DFT results

| Compound | Symmetry | System | Functional | Remark | Result | observed |
|---|---|---|---|---|---|---|
| SrSiNbVO8 | P3 | - | mBEEF | - | electron band mass 4.63 m₀ | - |
| Ta4CoAl3 | Cm | - | DFT (r2SCAN) | - | magnetic moment 0.28 Bohr magnetons per atom | - |
| Fe4O5 | Cmcm | - | DFT (r2SCAN) | not the ground state; doubtful | ΔE_f -1.46 eV per atom | - |
| HfSc2Zn3 | P4/mmm | - | hybrid DFT (HSE06) | - | ΔE_f -0.32 eV per atom | - |
| CuMg3O4 | R-3m | same cell size and shape as CdMg3O4 | DFT (r2SCAN) | - | calculated E_gap 0.00 eV | - |
| GeSi4 | I41/amd | - | r2SCAN+SOC | - | calculated minimum direct band gap 0.626 eV | - |
| TiNiSi2 | Cmcm | - | optB86b-vdW | - | DOS within ~0.2 eV of E_F 0.296 states/eV per atom | - |
| PbBiPO6 | P312 | - | DFT-PBEsol | without LO-TO splitting | ω_max(Γ) 686 1/cm | - |
| Pb4MgS3Se2 | I4mm | +3% shear strain between [100] and [001] | AM05 | doubtful: the cells may differ in a second way, such as a distortion that only some of them made, so their differences needn't come from the stated change | electron band mass 0.34 m₀ | - |
| C2Cl4N3P | Cmcm | at 6 GPa | r2SCAN+D3(BJ)-ATM | - | volume 15.6 A^3/atom | - |
| Mg6STe5 | P3m1 | - | DFT-PBEsol | - | lowest Γ-point phonon frequency excluding acoustic modes (imaginary reported as negative) 22.77 1/cm; ⟨ε_∞⟩ 5.433; strong-absorption edge at α = 10 × 10⁴ cm⁻¹ 3.476 eV; R(589 nm) 21.32 %; index of refraction at 589 nm 2.714; extinction coefficient at 589 nm 0.053 | - |
| cubic CdS | F-43m | - | optB88-vdW | - | electron band mass 0.10 m₀ | CdS (wurtzite, P63mc): electron mass 0.205 m_e (single crystal, exciton magneto-absorption) |
| MnPt7 | I4/mmm | - | DFT-PBEsol | - | unit-cell parameter a 3.890 angstrom; length of lattice vector c 15.60 angstrom; D_calc 19.98 g/cm^3; average nearest-neighbor distance ⟨d_NN⟩ 2.724 angstrom; shortest Mn–neighbor distance in the first coordination shell 2.714 angstrom; distance from Mn to its farthest first-shell neighbor 2.751 angstrom | - |
| TaRuCoNi | Pmmm | - | DFT (r2SCAN) | - | calculated E_gap 0.00 eV | - |
| NbW2CN2 | Amm2 | -1% axial strain in the [100] direction | DFT (r2SCAN) | - | DOS within ~0.2 eV of E_F 0.311 states/eV per atom; strain energy per atom 2.733 meV/atom; uniaxial stress (+ tensile, − compressive) -8.157 GPa | - |
| Y2HfCu6 | P6/mmm | - | DFT-PBEsol | - | lowest Γ-point phonon frequency excluding acoustic modes (imaginary reported as negative) 78.40 1/cm | - |
| Li2MgCdAs2 | P-4m2 | - | PBEsol+D3(BJ) | - | electron band mass 0.11 m₀ | - |
| chalcopyrite AgAlSe2 | - | -0.8% axial strain in the [110] direction | DFT (r2SCAN) | - | volume 24.5 A^3/atom | unstrained AgAlSe2 (I-42d): volume 23.83 Å³/atom (diffraction) |
| Cu3Pb | Pmmn | - | DFT (r2SCAN) | - | DOS within ~0.2 eV of E_F 0.281 states/eV per atom | - |
| MnAg5 | Cmmm | - | MACE-MPA-0 (machine-learned potential) | - | volume 17.6 A^3/atom | - |
| Zr2Ni4GaSb | P-3m1 | +2% axial strain in the [1-100] direction | MACE-MPA-0 (machine-learned potential) | - | strain energy per atom 3.399 meV/atom; uniaxial stress (+ tensile, − compressive) 3.507 GPa | - |
| Lu2Fe2O3Se2 | I4/mmm | - | TM | - | magnetic moment 0.75 Bohr magnetons per atom | - |
| PrNi5 | P6/mmm | ε_biax = +0.8% in the (0001) plane | DFT-PBEsol | doubtful | magnetic moment 0.05 Bohr magnetons per atom | - |
| L21 MnCo2Al | - | ε_biax = +1.5% in the (001) plane | PBEsol+SOC | - | DOS within ~0.2 eV of E_F 0.568 states/eV per atom; highest spin moment of any atom 2.618 Bohr magnetons; max. abs. orbital moment on a single atom 0.016 Bohr magnetons | - |